Computed values

S4Sc2Zn [Fd-3m, no. 227], geometry: r2SCAN
functional: an optimally tuned hybrid with spin-orbit coupling
calculated smallest valence-to-conduction band separation at the same k-point: 1.97 eV
experimental value: band gap = 2.07 eV (powder, diffuse reflectance)

Na2MoO4 [Fd-3m]
functional: BEEF-vdW
lattice parameter a: 9.249 angstrom
experimental value: a = 9.108 Å (spinel, 298 K)

O11Pb2Se2V2 [P-1, no. 2]
functional: rVV10
formation energy per atom: -1.71 eV per atom

LaIr2 [Fd-3m]
functional: vdW-DF3-opt2
lattice parameter a: 7.686 angstrom
experimental value: a = 7.686 Å (C15 Cu2Mg type)

tetragonal BiIO [P4/nmm, no. 129]
functional: DFT (PBE)
lattice parameter a: 4.031 angstrom
unit cell dimension c: 10.391 angstrom
experimental value: a = 3.985, c = 9.129 Å (PbFCl type)

spinel Cr2HgS4
functional: OFR2
average volume per atom: 19.1 Å³/atom

α-Fe2O3
functional: DFT (PBEsol)
bulk modulus K: 174 GPa
experimental value: bulk modulus = 207 GPa (hematite)

L12 FePd3
functional: r²SCANh
lattice parameter a: 3.858 angstrom
experimental value: a = 3.853 Å (AuCu3 type, partially ordered, 9% Pd on Fe sites, X-ray powder diffraction)

C15 HfZn2 [Fd-3m]
functional: MS2
average volume per atom: 15.6 Å³/atom
experimental value: volume = 16.34 Å³/atom (diffraction)

cubic Br6Rb2Sn
functional: LAK
average volume per atom: 34.1 Å³/atom

Heusler Co2GaTi
functional: BLYP
average volume per atom: 12.9 Å³/atom
experimental value: volume = 12.47 Å³/atom (diffraction)

CoF3Rb [Pm-3m, no. 221]
functional: r²SCANh
Co spin moment: 2.64 μ_B
experimental value: CoF3Rb (phase not stated): ordered moment = 3 μB (for Co, 4.2 K)

hexagonal CdS
functional: revPBE
lattice parameter a: 4.239 angstrom
unit cell dimension c: 6.893 angstrom
experimental value: a = 4.137 Å (hexagonal)

MnO3Si [P2_1/c, no. 14]
functional: optB88-vdW
isotropic shear modulus: 40.9 GPa
polycrystalline elastic modulus E: 106 GPa
polycrystalline Poisson's ratio ν: 0.292
elastic tensor component C11: 129 GPa
elastic tensor component C12: 55.0 GPa
elastic tensor component C13: 58.8 GPa

chalcopyrite CdGeP2 [I-42d, no. 122]
functional: PBE0
calculated VBM–CBM gap: 2.31 eV
experimental value: band gap = 1.8 eV (0 K)

B12Ga3IK3S12Sm [P6_322, no. 182]
functional: PBE0
lattice parameter a: 12.948 angstrom
unit cell dimension c: 9.333 angstrom
experimental value: a = 12.921, c = 9.318 Å (293 K, diffraction)

β-brass (CuZn) [Pm-3m]
functional: revTPSS
average volume per atom: 12.2 Å³/atom
experimental value: volume = 12.77 Å³/atom (diffraction)

chalcopyrite CuGaS2
functional: HSEsol
high-frequency dielectric constant: 6.49
experimental value: electronic permittivity = 6.15 (298 K)

Fe2O4Yb [R-3m, no. 166]
functional: r²SCAN+rVV10
average volume per atom: 12.1 Å³/atom
experimental value: volume = 12.33 Å³/atom (diffraction)

B4W [P6_3/mmc, no. 194]
functional: AM05
elastic tensor component C33: 1011 GPa
elastic tensor component C44: 180 GPa
elastic tensor component C66: 225 GPa

LaB6 [Pm-3m]
functional: optB88-vdW
elastic tensor component C33: 468 GPa
elastic tensor component C44: 91.2 GPa
elastic tensor component C66: 91.2 GPa
experimental value: C44 = 90.1 GPa (single crystal, 300 K, sound velocity)

Ag2I3O11V [Pbca, no. 61]
functional: HSE06+D3
formation energy per atom: -0.63 eV per atom

orthorhombic SrPbO3 [Pnma]
functional: MS2
formation energy per atom: -1.78 eV per atom
experimental value: formation enthalpy = -949.4 kJ/mol, or -1.968 eV/atom (powder, 298.15 K, isoperibol solution calorimetry in 6M HCl)

double perovskite Ca3O6W
functional: DFT (PBE)
average volume per atom: 13.2 Å³/atom
experimental value: volume = 12.91 Å³/atom (diffraction)

Ga2GeNa2S6 [Fdd2, no. 43], geometry: r2SCAN
functional: HSE06 hybrid DFT
calculated VBM–CBM gap: 3.86 eV
experimental value: band gap = 3.29 eV (orthorhombic)

monoclinic GeP
functional: optB88-vdW
average volume per atom: 21.7 Å³/atom
experimental value: volume = 20.75 Å³/atom (90 K, diffraction)

FeCr2O4 [Fd-3m]
functional: r²SCAN+U
isotropic shear modulus: 71.6 GPa
polycrystalline elastic modulus E: 191 GPa
polycrystalline Poisson's ratio ν: 0.335
experimental value: shear modulus = 104.9 GPa (chromite, spinel, single crystal, 298 K)

khatyrkite (Al2Cu)
functional: DFT (PBE)
formation energy per atom: -0.16 eV per atom
experimental value: formation enthalpy = -9.75 kcal/mol (298 K)

delta-S3Y2, geometry: r2SCAN
functional: HSE06 with spin-orbit coupling
calculated smallest valence-to-conduction band separation at the same k-point: 2.38 eV
experimental value: band gap = 2.58 eV (monoclinic)

MnWO4 [P2/c]
functional: r²SCAN+U
remark: the highest of several in any direction; with HSE06's ε∞
zone-center LO phonon frequency: 887 cm⁻¹

L12 Pt3Tm
functional: HSE06 hybrid DFT
average volume per atom: 16.6 Å³/atom
experimental value: volume = 16.48 Å³/atom (diffraction)

InNd4S9Sb [P4_32_12, no. 96]
functional: DFT (PBEsol)
formation energy per atom: -1.57 eV per atom